First-principles data

Compound	Symmetry	System	experiment	Method	Remark	Result
W2NbSi6	C2/m	-	-	PET-OMat-S (machine-learned potential)	-	incompressibility 198 GPa
marcasite-type RuAs2	Pnnm	uniaxially strained by +0.75% along [010]	-	PBE+SOC	doubtful	hole eff. mass (directional harmonic avg.) 0.289 m_0
InGa4YN6	P3m1	-	-	GLLB-SC	-	calculated minimum vertical band gap 1.683 eV
HfZr2Nb2N5	Immm	-	-	PBEsol	-	E_f -1.66 eV atom⁻¹
ordered LiTa0.5Nb0.5O3	R-3	(0001)-plane biaxial strain: +1%	-	PBEsol	-	calculated minimum vertical band gap 2.925 eV
Ta3WSi2	C2	sheared by +2.4% between the [001] and [010] axes	-	LDA	-	D(E) averaged from about 0.4 eV below to about 0.4 eV above EF 0.636 states/eV per atom
ordered Sn0.4Ge0.3Si0.3	R3m	-	-	PBEsol	-	a-axis length 4.188 Å; length of lattice vector c 52.06 Å; density ρ 4.895 g/cm3; average distance from each atom to its closest neighbor 2.527 Å; shortest Si–neighbor distance in the first coordination shell 2.350 Å; longest center-to-vertex distance in the Si coordination polyhedron 2.580 Å
Al3P2As	P3m1	-	-	LDA	-	a-axis length 3.888 Å; length of lattice vector c 9.522 Å; density ρ 2.902 g/cm3; average distance from each atom to its closest neighbor 2.365 Å; shortest P–neighbor distance in the first coordination shell 2.353 Å; longest center-to-vertex distance in the P coordination polyhedron 2.370 Å
Mg3Al2O6	R3m	at 4 GPa	-	PBE+D3	-	average volume per atom 10.5 A^3/atom
Ti5C2N3	R-3m	(0001)-plane biaxial strain: +2%	-	PBE	-	D(E) averaged from about 0.2 eV below to about 0.2 eV above EF 0.305 states/eV per atom
InBPAs	P3m1	-	-	PET-MAD-S 1.6 (machine-learned potential)	-	single-crystal elastic constant C44 40.67 GPa
ordered W0.25Mo0.75SSe	Pm	-	-	vdW-DF-cx	-	calculated minimum vertical band gap 1.221 eV
ordered Hf0.4Zr0.2Ti0.4S2	-	sheet, uniaxial strain εyy = -0.5%, y in-plane and ⊥ shortest lattice vector	-	PBEsol	-	EA 5.56 eV
Ti3ReS5Se3	P3m1	on the lattice of Mo3ReS5Se3	-	vdW-DF-cx	-	calculated VBM–CBM gap 0.00 eV
RuCo3Ge2Si2	Cm	-3% biaxial strain in the (001) plane, other dimensions held	-	optB86b-vdW	-	D(E) averaged from about 0.2 eV below to about 0.2 eV above EF 0.532 states/eV per atom
ordered Ga0.2Al0.8P	Imm2	-	-	MACE-MPA-0 (machine-learned potential)	without LO-TO splitting	maximum zone-center phonon frequency (no LO-TO splitting) 441 1/cm
GaAlInB5N8	Pm	-2.25% biaxial strain in the (001) plane, other dimensions held	-	PBEsol	-	hole eff. mass (directional harmonic avg.) 0.996 m_0; elastic strain energy 15.52 meV atom⁻¹; average of the two in-plane principal stresses (tension taken as positive) -14.38 GPa
Ge2BiInTe5	R3m	-	-	rev-vdW-DF2	-	E_f -0.16 eV atom⁻¹
ordered AlAs0.5P0.5	F-43m	-	-	PET-OMAD-S (machine-learned potential)	-	GH 38.73 GPa; aggregate Young's modulus Y (VRH) 99.26 GPa; single-crystal elastic constant C11 109.9 GPa; single-crystal elastic constant C12 58.51 GPa; single-crystal elastic constant C44 51.01 GPa; isotropic Poisson ratio (VRH) 0.281
antifluorite K2SnCl6	-	-	-	PET-OMAD-S (machine-learned potential)	-	E − E(P4/mnc) 4.33 meV atom⁻¹
ordered In0.2Ga0.4Al0.4As	R3m	-	-	r²SCAN	-	average volume per atom 23.9 A^3/atom
MnFe	P4/mmm	uniaxially strained by +1.6% along [001]	-	MACE-MPA-0 (machine-learned potential)	-	average volume per atom 10.8 A^3/atom
EuZn2Ge2	P4/nmm	(110)-plane biaxial strain: +1.5%	unstrained EuZn2Ge2 (P4/nmm): a = 4.309, c = 10.793 Å (single crystal, single-crystal X-ray diffraction)	PBEsol	-	a-axis length 4.271 Å; length of lattice vector c 10.56 Å; density ρ 7.379 g/cm3; average distance from each atom to its closest neighbor 2.643 Å; shortest Eu–neighbor distance in the first coordination shell 3.216 Å; longest center-to-vertex distance in the Eu coordination polyhedron 3.397 Å
LiCuIn2S4	I-4	-	-	PBE	-	lowest optical phonon frequency at Γ (imaginary shown as negative) 76.08 1/cm